DFT results

rhombohedral Al4C3 in R-3m, +2% uniaxial strain along [0001] | PET-OMAD-S (machine-learned potential) | volume 11.7 Å3/atom [experiment: unstrained Al4C3 (R-3m): volume = 11.42 Å³/atom (diffraction)]
W2B in Pbcn | DFT-r2SCAN | volume 13.1 Å3/atom [experiment: W2B (I4/mcm): volume = 12.26 Å³/atom (diffraction)]
AlAgO$_{2}$ in R-3m | optB88-vdW | calculated minimum direct band gap 2.058 eV
Sn2GeSi in P3m1, +1.5% biaxial strain in the (0001) plane, other dimensions held | PET-OMAD-S (machine-learned potential) (remark: without LO-TO splitting) | highest optical phonon frequency at Γ 314 cm^-1